Simulation summary

Crystal, Space group, Case, observed, Functional, Average volume per atom [A^3/atom]
AgCu2Al, I-4m2, -, -, EAM (force field), 14.7
TiMo, Amm2, -, -, r²SCAN, 15.9
Sc2O2S, P-3m1, "(0001) biaxial strain, ε = +1.5%", unstrained Sc2O2S (P63/mmc): volume 13.43 Å³/atom (diffraction), WC, 13.5
MgLa2TiO6, R-3, -, MgLa2TiO6 (P21/c): volume 12.10 Å³/atom (diffraction), r²SCAN, 12.1
NaBeAs, P6_3/mmc, -, volume 18.85 Å³/atom (diffraction), LDA, 17.8
MoRu3Al2, P4/mmm, -, -, SG4, 13.6
MnRh2Ga, Fm-3m, -1.5% uniaxial strain along [001], -, r²SCAN, 13.6
Sc2SeS, R3m, -, -, GGA-PBEsol, 18.3
vacancy-ordered double perovskite Rb2SeBr6, Fm-3m, -, -, GGA-PBEsol, 31.9
PtNi2Co3, P4/mmm, -, -, GGA-PBEsol, 11.4
Ta2N, P6_3/mmc, -, -, LDA, 13.0
TiNbWAl, P4mm, at 5 GPa, -, r²SCAN, 16.0
Ba2IrCu, R3m, at 2 GPa, -, GGA-PBEsol, 30.7
InGa4PAs4, R3m, at 1 GPa, -, GGA-PBEsol, 22.9
MgTeSe4, P2/c, -, -, GGA-PBEsol, 26.1
SrCu2Al9, P6/mmm, -, -, HSE, 18.4